SnTe [P4$_{2}$/mmc]; mTASK (remark: doubtful); average Fermi velocity 6.749 10⁵ m/s
Ti$_{2}$TaW$_{5}$ [C2/m], +4.5% biaxial strain in the (001) plane; SG4; DOS near E$_{F}$ (about ±0.2 eV) 0.823 states/eV per atom; energy relative to the unstrained structure 60.24 meV atom⁻¹; direction-averaged in-plane stress σ$_{ip}$ (positive for tension) 14.13 GPa
MgGa$_{2}$SiN$_{4}$ [I-42m], at 6 GPa; r²SCAN+D3(BJ); static ε$_{r}$ 9
BeCdO$_{2}$ [I-42d]; mBEEF; atomic volume 11 Å3/atom
Nb4S3Se5 [P3m1]; r²SCAN+D3(BJ); atomic volume 21 Å3/atom
Cu$_{2}$HgSnS$_{3}$Te [Cm]; DFT-r2SCAN; DOS near E$_{F}$ (about ±0.4 eV) 0.125 states/eV per atom; frequency of the highest optical mode at Γ in the computed cell 321.9 cm⁻¹
Ca$_{2}$NH [P-3m1]; PET-MAD-S 1.6 (machine-learned potential); atomic volume 16 Å3/atom [observed: Ca2NH (Fd-3m): volume = 16.28 Å³/atom (293 K, diffraction)]
B2 NiMn, +1.5% uniaxial strain along [001]; PET-OMat-S (machine-learned potential) (remark: without LO-TO splitting); highest phonon wavenumber at q = 0 (without LO–TO splitting) 244 cm⁻¹
α-Pt$_{2}$Si, +1% uniaxial strain along [001]; r²SCAN+SOC; DOS near E$_{F}$ (about ±0.2 eV) 0.244 states/eV per atom; average Fermi velocity 10.32 10⁵ m/s; energy relative to the unstrained structure 0.885 meV atom⁻¹; tension-positive uniaxial stress 1.889 GPa
In$_{2}$Ga$_{2}$AsP$_{2}$Sb [P2], at 1.5 GPa; DFT-r2SCAN; longest As bond length in the first coordination shell 2.605 Å; relative change in volume ΔV/V$_{0}$ -2.198 %
GaAl$_{2}$P$_{3}$ [Imm2], +2% uniaxial strain along [100]; DFT-r2SCAN (remark: without LO-TO splitting); highest phonon wavenumber at q = 0 (without LO–TO splitting) 445 cm⁻¹
BaSr3Ca4Sb4 [Amm2]; PET-OMat-S (machine-learned potential); bulk modulus B$_{0}$ 31 GPa
LiCuGa$_{2}$Se$_{4}$ [I-42m], +1% uniaxial strain along [100]; DFT-PBEsol; energy relative to the unstrained structure 0.280 meV atom⁻¹; tension-positive uniaxial stress 0.414 GPa
CdInGaSe$_{2}$Te$_{2}$ [C2]; SCAN+rVV10; hole effective mass (harmonic mean over directions) 0.249 m₀; energy of mixing ΔE$_{mix}$ (reference states: CdGa$_{2}$Se$_{2}$Te$_{2}$ and CdIn$_{2}$Se$_{2}$Te$_{2}$, both in space group C2) 0.688 meV atom⁻¹
K$_{2}$Li$_{2}$SeTe [P4mm]; DFT-HSE06; a 4.661 Å; length of lattice vector c 7.509 Å; density ρ 3.040 g/cm^3; nearest-neighbor distance averaged over all atoms 2.947 Å; average distance from Se to its 4 nearest neighbors 2.697 Å
MoW$_{3}$S$_{12}$ [P4]; HSE06+D3; frequency of the highest optical mode at Γ in the computed cell 587.5 cm⁻¹